DFT results

Bi substituting for Se in Ag3NO3Se in R3c (1 in 4) was studied in HSE06 hybrid DFT (remark: doubtful), where its theoretical max. energy gap near E_F equals 0.945 eV. Within HSE03, a sheet of Sr2SeBr2 (remark: doubtful: the step to a band edge, which was taken from another method's bands, may not hold here) is found to have a theoretical max. energy gap near E_F of 4.064 eV and a theoretical E_gap (HOMO-LUMO) of 4.064 eV. Experiment gives undoped AgAlS2 (I-42d) a band gap of 3.13 eV (single crystal, room-temperature gap). Within HSE06 hybrid DFT, iodine substituting for sulfur in chalcopyrite silver aluminium sulfide (sublattice concentration 1/16) is found to have a theoretical max. energy gap near E_F of 2.601 eV and a theoretical E_gap (HOMO-LUMO) of 0.000 eV. Within WC, tungsten substituting for calcium in cubic calcium metasilicate perovskite (sublattice concentration 1/8) is found to have a theoretical max. energy gap near E_F of 2.673 eV and a theoretical E_gap (HOMO-LUMO) of 0.000 eV. Within HSE06 hybrid DFT, a neutral vacancy on the oxygen sublattice (site 1 of 3) in lanthanum indate in P21/m (30 atoms per supercell) is found to have a theoretical max. energy gap near E_F of 2.635 eV and a theoretical E_gap (HOMO-LUMO) of 2.635 eV. Ca3C3Cl2 in Cmcm was studied in HSE06 hybrid DFT (remark: doubtful), where its theoretical max. energy gap near E_F equals 2.021 eV. Calcium substituting for scandium (next to 5 S and 1 Se) in ordered Sc2S2.5Se0.5 in C2/m (6.25% Ca doping) was studied in HSE06 hybrid DFT, where its theoretical max. energy gap near E_F equals 0.734 eV and its theoretical E_gap (HOMO-LUMO) equals 0.000 eV. Within r2SCAN meta-GGA, Nb16FeCo15Si16 in I-43m is found to have a theoretical max. energy gap near E_F of 0.695 eV and a theoretical E_gap (HOMO-LUMO) of 0.000 eV. Within PBE0, vanadium substituting for niobium in Nb2Co2GaSb in I-42d (sublattice concentration 1/8) is found to have a theoretical max. energy gap near E_F of 1.867 eV and a theoretical E_gap (HOMO-LUMO) of 1.867 eV. Measurements on undoped MgWO4 (P2/c) find a band gap of 4.95 eV (77 K, excitation threshold of thermally stimulated luminescence). Bismuth substituting for magnesium in wolframite-type magnesium tungsten oxide in P2/c (sublattice concentration 1/4) was studied in M08-SO (remark: doubtful), where its theoretical max. energy gap near E_F equals 3.420 eV. Selenium substituting for oxygen in Sr2Bi2O2S3 in C2/m (sublattice concentration 1/6) was studied in ωB97X, where its theoretical max. energy gap near E_F equals 6.430 eV and its theoretical E_gap (HOMO-LUMO) equals 6.430 eV. When TiO2 (TiO2(B)) is measured, the band gap is 3.0 eV (n-type). Within DD-RSH-CAM, rhodium substituting for titanium in ramsdellite-type titania (sublattice concentration 1/8) (remark: doubtful) is found to have a theoretical max. energy gap near E_F of 3.203 eV. In experiments on undoped YCuO2 (phase not stated), the optical gap is 3.5 eV. Tungsten substituting for copper in 2H delafossite YCuO2 (sublattice concentration 1/8) was studied in r2SCAN meta-GGA (remark: doubtful: the run may have ended in a false, metastable or unconverged electronic or spin state), where its theoretical max. energy gap near E_F equals 0.479 eV and its theoretical E_gap (HOMO-LUMO) equals 0.000 eV. Within HSE06 hybrid DFT, lead substituting for lithium in ordered Cs1.5Li1.5As in R-3m (sublattice concentration 1/12) (remark: doubtful) is found to have a theoretical max. energy gap near E_F of 0.858 eV. When undoped CuCNS (beta, hexagonal (rhombohedral), R3m) is measured, the band gap is 3.6 eV (powder, UV-visible absorption). Within AM05, Al substituting for Cu in β-CuCNS in R3m (1 in 8) is found to have a theoretical max. energy gap near E_F of 0.806 eV and a theoretical E_gap (HOMO-LUMO) of 0.806 eV. Experiment gives PbO (P4/nmm) a band gap of 1.92 eV (α-PbO litharge, tetragonal). litharge (lead monoxide) was studied in HSEsol, where its theoretical max. energy gap near E_F equals 1.828 eV and its theoretical E_gap (HOMO-LUMO) equals 1.828 eV. A neutral vacancy on the palladium sublattice in Ca2PdH4 in I4/mmm (35 atoms per supercell) was studied in r2SCAN meta-GGA, where its theoretical max. energy gap near E_F equals 1.185 eV and its theoretical E_gap (HOMO-LUMO) equals 1.185 eV. Within HSE06 hybrid DFT, iodine substituting for selenium (site 2 of 3) in Y3CuSiSe7 in P63 (sublattice concentration 1/14) is found to have a theoretical max. energy gap near E_F of 2.336 eV and a theoretical E_gap (HOMO-LUMO) of 0.000 eV. Within HSE06 hybrid DFT, rhenium substituting for gallium in spinel zinc gallate (6.25% Re doping) is found to have a theoretical max. energy gap near E_F of 2.478 eV, a theoretical E_gap (HOMO-LUMO) of 0.414 eV, a total spin moment per cell of 2 μB and a maximum site-projected spin moment of 1.270 μB. When undoped TaNO (P21/c) is measured, the band gap is 2.29 eV. Within HSE06 hybrid DFT, Te substituting for Ta in beta-TaNO in P21/c (6.25% Te) is found to have a theoretical max. energy gap near E_F of 1.811 eV and a theoretical E_gap (HOMO-LUMO) of 0.000 eV. In the lab, undoped Ca3SiO (Imma) shows a band gap of 0.87 eV (powder, diffuse reflectance). Potassium substituting for calcium (11-fold site) in Ca3SiO in Imma (sublattice concentration 1/18) was studied in HSE06 hybrid DFT, where its theoretical max. energy gap near E_F equals 0.461 eV and its theoretical E_gap (HOMO-LUMO) equals 0.000 eV. Within DFT (PBEsol), a neutral vacancy on the bromine sublattice in CsO4Br in I41/amd (24 atoms per supercell) (remark: doubtful: the cell isn't fully relaxed) is found to have a theoretical max. energy gap near E_F of 2.051 eV and a theoretical E_gap (HOMO-LUMO) of 0.181 eV. Within HSE06 hybrid DFT, P substituting for Al in ScAlO3 perovskite in Pnma (1 in 8) is found to have a theoretical max. energy gap near E_F of 3.706 eV and a theoretical E_gap (HOMO-LUMO) of 3.706 eV. Within HSE06 hybrid DFT, Te substituting for Br (site 2 of 2) in KTl2Br3 in C2/m (1 in 15) is found to have a theoretical max. energy gap near E_F of 2.206 eV, a theoretical E_gap (HOMO-LUMO) of 0.991 eV, a total spin moment per cell of 1 μB and a maximum site-projected spin moment of 0.467 μB. Iron substituting for cobalt in UCoO4 in Imma (sublattice concentration 1/4) was studied in HISS, where its theoretical max. energy gap near E_F equals 2.169 eV, its theoretical E_gap (HOMO-LUMO) equals 2.169 eV, its total spin moment per cell equals 13 μB and its maximum site-projected spin moment equals 3.311 μB. Nitrogen substituting for oxygen in CdPbO3 in R-3 (sublattice concentration 1/18) was studied in HSE12, where its theoretical max. energy gap near E_F equals 1.228 eV, its theoretical E_gap (HOMO-LUMO) equals 1.228 eV, its total spin moment per cell equals 1 μB and its maximum site-projected spin moment equals 0.812 μB. Experimentally, undoped ScVO4 (I41/amd) has an optical gap of 3.49 eV (77 K, lowest band of the luminescence excitation spectrum). Palladium substituting for vanadium in scheelite-type scandium vanadate (sublattice concentration 1/4) was studied in HSE06 hybrid DFT, where its theoretical max. energy gap near E_F equals 1.556 eV, its theoretical E_gap (HOMO-LUMO) equals 0.880 eV, its total spin moment per cell equals 1 μB and its maximum site-projected spin moment equals 0.294 μB. A neutral vacancy on the oxygen sublattice (site 5 of 6) in Sc2ZnVO6 in P1 (30 atoms per supercell) was studied in HISS (remark: doubtful), where its theoretical max. energy gap near E_F equals 2.833 eV. In experiments on MgCr2O4 (Fd-3m), the band gap is 2.98 eV (nanostructure). Platinum substituting for chromium in magnesium chromite in I41/amd (sublattice concentration 1/8) was studied in HSE06 hybrid DFT, where its theoretical max. energy gap near E_F equals 1.302 eV, its theoretical E_gap (HOMO-LUMO) equals 1.159 eV, its total spin moment per cell equals 2 μB and its maximum site-projected spin moment equals 2.887 μB. PbCd3S4 in Pm was studied in HSE06 hybrid DFT, where its theoretical max. energy gap near E_F equals 1.790 eV and its theoretical E_gap (HOMO-LUMO) equals 1.790 eV. Within r2SCAN meta-GGA, germanium substituting for silicon (4-fold site) in Co3Si7 in Im-3m (7.14% Ge doping) is found to have a theoretical max. energy gap near E_F of 0.245 eV and a theoretical E_gap (HOMO-LUMO) of 0.245 eV. Within rev-vdW-DF2, Sc2GaAl2N5 in R-3m is found to have a theoretical max. energy gap near E_F of 1.188 eV and a theoretical E_gap (HOMO-LUMO) of 1.188 eV.